DFT results

CdBiO2Br in P21/m, (010) surface plane, 8.4 Å thick film
functional: PBE+D3(BJ)
calculated band gap: 2.9 eV
lab value: CdBiO2Br (alloy, I4/mmm): band gap 2.76 eV (nanostructure, diffuse reflectance)

Sn3S2Se3Te, two-dimensional crystal
functional: HSE
remark: doubtful
electron affinity: 5.2 eV

La2GeBr2 in R-3m, two-dimensional crystal, 3 monolayers
functional: PBE0@PBE
electron affinity: 3.8 eV

NiAs-type MgTe in P63/mmc, (10-10) surface, 14.5 Å film
functional: GGA-PBE
remark: doubtful: it includes the strain energy of another functional's geometry
surface energy: 0.4 J/m2